Calculations on Na3Sr3AsSb2 (P-62m) (at 1.5 GPa) with vdW-DF2 (remark: without LO-TO splitting) yield a top zone-centre optical mode of 197 1/cm.

With DFT (r2SCAN), we obtain for rhombohedral Hg₂Zn₃Se₄Te (R3m) (at 8 GPa) a calculated bandgap of 0.29 eV.

Calculations on hexagonal CePt₅ (P6/mmm) with r2SCAN-L yield a volume per atom of 18.8 Å³ per atom. Experiment gives it a volume of 18.19 Å³/atom (diffraction).

Calculations on rhombohedral GaAl₄Sb₂As₃ (R3m) with GW (G0W0@HSE06) yield a calculated direct gap Eg,dir of 1.175 eV.